Simulation summary

Formula & Symmetry & System & Theory & Average volume per atom [Å3/atom] & measured \\
\hline
C15 V₂Zr & Fd3̄m & - & GGA-PBEsol & 16 & volume 17.01 Å³/atom (diffraction) \\
cubic barium sulfide (BaS) & F4̄3m & - & GGA-PBEsol & 42 & BaS (Fm-3m): volume 32.58 Å³/atom (diffraction) \\
triclinic Al₆GaYO₁₂ & P1 & - & SevenNet-l3i5 (machine-learned potential) & 11 & - \\
La3Sc & Imm2 & -2.4% uniaxial strain along [010] & GGA-PBEsol & 31 & - \\
monoclinic SnIn₄Ag₃ & Pm & +2% uniaxial strain parallel to [001] & GGA-PBEsol & 22 & - \\
monoclinic Cr₄Rb₂O₇ & Cm & - & PBE+U & 13 & - \\
tetragonal Zr₂GeSiO₈ & I4̄ & - & GGA-PBE & 10 & - \\
hexagonal BiInCu₃Ag & P6̄m2 & - & PET-MAD-S 1.6 (machine-learned potential) & 18 & - \\
orthorhombic SnMo₃S₄Se₄ & Pmm2 & - & PBE+D3(BJ) & 20 & - \\
orthorhombic ReMo₃S₈ & Pmm2 & - & rev-vdW-DF2 & 18 & - \\
B2 YZn & Pm-3m & - & r²SCAN & 23 & volume 22.56 Å³/atom (diffraction) \\
tetragonal Co₈Mo₃Ti & P4̄m2 & under biaxial strain of +1% in the (001) plane & GGA-PBEsol & 12 & - \\